Calculated properties

BaSrLa₂Zn₄Si₄ (C2/m, #12) was studied in PET-OMat-S (machine-learned potential), where its volume equals 24.2 Å³/atom. Experimentally, unstrained HfB2 (P6/mmm) has a volume of 9.90 Å³/atom (diffraction). Within OFR2, AlB2-type HfB₂ (P6/mmm, #191) (+1.5% biaxial strain in the (10-10) plane) is found to have a volume of 10.1 Å³/atom. BiTeS2 (C2) was studied in PET-OMat-S+D3(BJ) (machine-learned potential), where its volume equals 28.2 Å³/atom. Within r²SCAN, Ba₂OsBiO₆ (R3̄, #148) (+1.5% uniaxial strain along [1-100]) (remark: not the ground state) is found to have a volume of 15.4 Å³/atom. In the lab, BaPbO3 (Imma) shows a volume of 15.44 Å³/atom (diffraction). orthorhombic BaPbO₃ was studied in MACE-MPA-0 (machine-learned potential), where its volume equals 16.4 Å³/atom. HfAg₂Zn (Fm3̄m, #225) was studied in HSE06, where its volume equals 17.6 Å³/atom. Within GGA-PBEsol, Ba₃Sc₄O₉ (R3̄, #148) is found to have a volume of 14.2 Å³/atom. LaCo (R-3m) was studied in r²SCAN, where its volume equals 25.7 Å³/atom.